Calculated properties

Compound & Symmetry & Case & Functional & Result & lab value \\
\hline
monoclinic Cs2SbCl6 & C2/m, monoclinic & - & DFT-HSE06 & calculated smallest direct gap 0.98 eV & - \\
CuNi2TeO6 & C2/m & - & DFT-r2SCAN & calculated smallest direct gap 0.84 eV & - \\
tetragonal KBiPd2O4 & P4/mmm, tetragonal & - & DFT-HSE06 & calculated smallest direct gap 1.78 eV; theoretical density 7.46 g/cm3 & - \\
rhombohedral LaGaO3 & - & - & DFT-HSE06 & calculated smallest direct gap 5.62 eV; theoretical density 7.25 g/cm3; E_compound − E_competing phases 12 meV/atom & LaGaO3 (Pnma): band gap 4.4 eV; LaGaO3 (perovskite, Pnma): density 7.208 g/cm³ (from unit-cell volume) \\
YbHfO3 & Pnma & no spin & r2SCAN+U & calculated smallest direct gap 0.76 eV & - \\
PtSeS & P3m1 & - & DFT-HSE06 & calculated smallest direct gap 1.17 eV & - \\
orthorhombic ZrTiO4 & Pnc2, orthorhombic & - & DFT-HSE06 & calculated smallest direct gap 4.81 eV & ZrTiO4 (alloy, Pbcn): band gap 3.65 eV (diffuse reflectance at room temperature) \\
cubic TiCoBi & F-43m, cubic & - & DFT-HSE06 & calculated smallest direct gap 2.20 eV & - \\
MgH2SO4F2 & P21/c & - & HSE06+D3 & calculated smallest direct gap 8.49 eV; theoretical density 2.29 g/cm3; E_compound − E_competing phases 52 meV/atom & - \\
rhombohedral Bi2Te2Se & R-3m, rhombohedral & - & HSE06+D3 & calculated smallest direct gap 0.38 eV; calculated electronic band gap E_g with SOC included 0.35 eV; theoretical density 8.18 g/cm3; E_compound − E_competing phases -12 meV/atom & band gap 0.3 eV (kawazulite, rhombohedral tetradymite-type, single crystal, 295 K, infrared reflectance with Kramers-Kronig analysis), density 7.5 g/cm³ (kawazulite) \\
trigonal Rb2BaHfSi2O8 & P-3m1, trigonal & - & DFT-HSE06 & calculated smallest direct gap 6.03 eV & - \\
orthorhombic CaP2N4 & Ama2, orthorhombic & - & DFT-HSE06 & calculated smallest direct gap 6.03 eV & - \\
monoclinic NaMoS2 & C2/c, monoclinic & - & DFT-HSE06 & calculated smallest direct gap 2.58 eV & - \\
trigonal Mg4ZnS5 & P3m1, trigonal & - & DFT-HSE06 & calculated smallest direct gap 2.96 eV & - \\
Cs2KYF6 & Fm-3m & - & DFT-HSE06 & calculated smallest direct gap 8.76 eV & - \\
tetragonal Rb3NiF7 & P4/mbm, tetragonal & - & DFT-r2SCAN & calculated smallest direct gap 1.35 eV & - \\
rhombohedral Ca3WO6 & R-3, rhombohedral & - & DFT-HSE06 & calculated smallest direct gap 4.90 eV & - \\
CsFe2Cl7 & I4/mmm & - & r2SCAN+U+rVV10 & calculated smallest direct gap 1.80 eV & - \\
orthorhombic Cs2CoO3 & I2_12_12_1, orthorhombic & - & r2SCAN+U & calculated smallest direct gap 1.73 eV & - \\
tetragonal AgHg2GaSe4 & I-42m, tetragonal & - & DFT-HSE06 & calculated smallest direct gap 0.60 eV & - \\
orthorhombic BaF2 & - & - & DFT-HSE06 & calculated smallest direct gap 9.12 eV & BaF2 (Fm-3m): smallest direct gap 11.0 eV (far-UV reflectance) \\
monoclinic KAuS2 & C2/m, monoclinic & - & HSEsol & calculated smallest direct gap 2.23 eV; theoretical density 4.59 g/cm3; E_compound − E_competing phases 30 meV/atom & - \\
orthorhombic Hf2Br3Cl3 & Amm2, orthorhombic & - & DFT-HSE06 & calculated smallest direct gap 0.77 eV & - \\
monoclinic Ni3V2O8 & P2_1/c, monoclinic & - & DFT-r2SCAN & calculated smallest direct gap 1.99 eV & Ni3V2O8 (Kagome staircase, commensurate antiferromagnetic state, Cmce): band gap 2.35 eV (single crystal, 1.6 K, optical absorption) \\